First-principles data

MoMn2Al (space group Fm-3m), -4.5% biaxial strain in the (001) plane by HSE06 (remark: doubtful) → DOS within ~0.2 eV of EF 0.323 states/eV per atom, spin polarization near the Fermi level -19.24 %, maximum local spin moment 3.776 Bohr magnetons
chalcopyrite BeSiN2 (space group I-42d) by r²SCAN → static relative permittivity 8
AlGa2BAs4 (space group No. 160) by HSE06 → computed band-gap energy 0.8 eV
CuPt2W (space group No. 123) by EAM (force field) → bulk modulus K 188 GPa
Ba3BPO3 (space group No. 194) by LDA → ΔEf -2.6 eV per atom
MgO4 (space group No. 10) by LDA → lowest Γ-point phonon frequency excluding acoustic modes (imaginary reported as negative) 26.18 cm⁻¹
FeNbTa (space group No. 74) by HSE06 → DOS within ~0.2 eV of EF 0.533 states/eV per atom
Rh6ZnAgGa4 (space group I4/mmm) by r2SCAN+SOC → atomic volume 14 Å³ per atom
IrAgTl2Cl6 (space group No. 164), lattice fixed to that of Cs2AgIrCl6 by M06-HF → computed smallest direct gap 9.420 eV
Ga2ZnSeSTe2 (space group No. 1) by DD-PBE0 → computed band-gap energy 2.0 eV
LiAuF2 (space group R-3m) by HSE06 → computed band-gap energy 2.4 eV
ZrSiC2 (space group No. 156) by HSE06 → computed smallest direct gap 1.515 eV
Ag4Nb (space group No. 87), ε_biax = -3% in the (001) plane, all other strains zero by r²SCAN → mean nearest-neighbour distance 2.777 angstrom, minimum distance from Nb to its nearest neighbors 2.785 angstrom, first-shell Nb bond distance (max.) 2.872 angstrom
SnAg2MgS4 (space group No. 111) by r2SCAN+rVV10 → atomic volume 24 Å³ per atom
Cd4Se3Te (space group R3m) by BEEF-vdW → ΔEf -0.6 eV per atom
Zn5STe4 (space group No. 119) by r²SCAN → mass density 5.427 g/cm^3, mean nearest-neighbour distance 2.568 angstrom, a-axis length 4.234 angstrom, c-axis lattice parameter 29.68 angstrom, Zn-site bond length averaged over the 4 nearest neighbours 2.588 angstrom
HfSn2Se6 (space group P-3m1) by HSE06+D3(BJ) → atomic volume 24 Å³ per atom
Ga5P2As3 (space group No. 119) by r²SCAN → Debye temperature from elastic constants 384.3 K
BiGaF6 (space group R-3) by DD-RSH-CAM → computed smallest direct gap 9.436 eV
Zn2GeSiSb4 (space group I-4) by LDA → ω_max(Γ) of the simulation cell 336.1 cm⁻¹
La2Fe2Al2C (space group C2/m), -0.8% biaxial strain in the (001) plane by HSE06 → atomic volume 19 Å³ per atom
Sr2NaO6I (space group No. 148) by PBEsol (remark: doubtful) → directional harmonic mean hole mass ⟨1/mh*⟩⁻¹ 2.634 m_0
Pt7Sb (space group No. 225) by PET-OMat-S (machine-learned potential) → ΔEf -0.1 eV per atom
anhydrous magnesium sulfate (space group No. 82), -0.5% strain applied along the [001] axis by HSE06 → atomic volume 18 Å³ per atom; vs expt.: unstrained MgSO4 (Pnma): volume 11.35 Å³/atom (diffraction)